DFT results

Calculations on AsMg<sub>3</sub>N (Pnma, No. 62) with PW91 yield an orientationally averaged effective hole mass (harmonic average) of 0.219 m0. With PBEsol, we obtain for InBBi2 (R3m) (on the lattice of InBSb2) an average DOS within approximately ±0.2 eV of the Fermi level of 0.280 states/eV per atom and a mean Fermi velocity ⟨v<sub>F</sub>⟩ of 5.164 10⁵ m/s. Calculations on 1T-Se<sub>2</sub>Sn ((0001) biaxial strain, ε<sub>∥</sub> = +3%, ε<sub>⊥</sub> = 0) with SevenNet-0+D3(BJ) (machine-learned potential) yield a strain energy of 15.92 meV/atom and a mean biaxial stress (tension positive) of 3.164 GPa. Calculations on NaPSn (P6<sub>3</sub>mc, No. 186) with PBE yield a c<sub>33</sub> of 38.58 GPa, a c<sub>44</sub> of 10.26 GPa, an isotropic Poisson ratio (VRH) of 0.246, a longitudinal sound speed in the polycrystalline material of 3.770 km/s, a transverse wave speed c<sub>T</sub> in a polycrystalline solid of 2.187 km/s and a Debye temperature from elastic constants of 242.8 K. With PBEsol, we obtain for As<sub>2</sub>BeK<sub>4</sub> (R-3m, No. 166) (remark: without LO-TO splitting) a highest-frequency Γ mode without LO–TO splitting of 778 cm^-1. In the lab, Ba (Im-3m) shows a volume of 63.44 Å³/atom (300 K, diffraction). Calculations on Ba (Fm-3m) with PBE yield an average volume per atom of 54 Å³/atom. With PBE, we obtain for a sheet of ZrSn3S8 (+1.5% uniaxial strain in its plane, at right angles to a shortest lattice vector, other dimensions held) an ionisation energy of 6.6 eV. Calculations on GeNiPd<sub>2</sub>Pt<sub>2</sub> (Pmmm, No. 47) with SevenNet-l3i5 (machine-learned potential) yield a bulk modulus B of 159 GPa. With r2SCAN, we obtain for a sheet of Hg2WO4 a calculated band gap E<sub>g</sub> of 2.9 eV. Calculations on CaF2-type CoSi<sub>2</sub> (P = 4 GPa) with r2SCAN yield an average DOS within approximately ±0.2 eV of the Fermi level of 0.312 states/eV per atom and a mean Fermi velocity ⟨v<sub>F</sub>⟩ of 8.090 10⁵ m/s. With LDA, we obtain for a two-dimensional (2D) nanosheet of ordered GaSe<sub>0.5</sub>S<sub>0.5</sub> (remark: doubtful) an electron effective mass of 0.44 m0. With PBEsol, we obtain for Cr<sub>2</sub>NbSi<sub>6</sub> (C222, No. 21) an average DOS within approximately ±0.2 eV of the Fermi level of 0.436 states/eV per atom. With PET-OMat-S (machine-learned potential), we obtain for cuprite-type Ag<sub>2</sub>O a c<sub>11</sub> of 69.49 GPa, a c<sub>12</sub> of 74.29 GPa and a c<sub>44</sub> of 3.35 GPa. Calculations on H<sub>6</sub>Na<sub>3</sub>O<sub>7</sub>Ta (R3, No. 146) ((0001) biaxial strain, ε<sub>∥</sub> = +2.4%, ε<sub>⊥</sub> = 0) with LDA (remark: doubtful) yield an orientationally averaged effective hole mass (harmonic average) of 5.385 m0. With PET-MAD-S 1.6 (machine-learned potential), we obtain for 2H-SiC (P63mc) (started as wurtzite) a ΔE (vs. R3m phase) of 8.51 meV/atom. Experiment gives OZr (Fm-3m) a volume of 12.33 Å³/atom (diffraction). With PBE, we obtain for rock-salt OZr (Fm-3m, No. 225) an average volume per atom of 12 Å³/atom. Experimentally, Sc3InN (Pm-3m) has a volume of 17.60 Å³/atom (diffraction). With PET-OMat-S (machine-learned potential), we obtain for antiperovskite Sc3InN (Pm-3m) an average volume per atom of 18 Å³/atom. Calculations on a two-dimensional (2D) nanosheet of Sb<sub>2</sub>Te<sub>3</sub> with HSE06 yield a conduction band minimum below the vacuum level of 4.3 eV. Calculations on ordered ZnS<sub>0.5</sub>Se<sub>0.5</sub> (P3m1, No. 156) with PBEsol yield a calculated band gap E<sub>g</sub> of 1.5 eV. With PBEsol, we obtain for RuCoCu4Al6 (P2/m) (at 1.5 GPa) an average DOS within approximately ±0.4 eV of the Fermi level of 0.430 states/eV per atom. With PBE+U, we obtain for SrCrNiO4 (Pmmn) a highest spin moment of any atom of 2.260 μ_B. As measured, unstrained Fe0.6Ni0.4 (alloy, Fm-3m) has an ordered moment of 2.44 μB (polycrystal, for Fe, 298 K, disordered, neutron scattering). With PBE, we obtain for Fe3Ni2 (P4/mmm) (-2.4% biaxial strain in the (001) plane) an average DOS within approximately ±0.2 eV of the Fermi level of 0.677 states/eV per atom, a spin polarization P close to the Fermi level of -21.54 %, a highest spin moment of any atom of 2.521 μ_B, a strain energy of 9.444 meV/atom and a mean biaxial stress (tension positive) of -6.140 GPa. With PBEsol, we obtain for ordered Si<sub>0.375</sub>Ge<sub>0.625</sub> (Pmm2, No. 25) (biaxially strained by +1.5% in the (100) plane) a calculated band gap E<sub>g</sub> of 0.0 eV. Calculations on Ir9Ni3C5 (P-62m) with PBE yield a highest spin moment of any atom of 0.730 μ_B.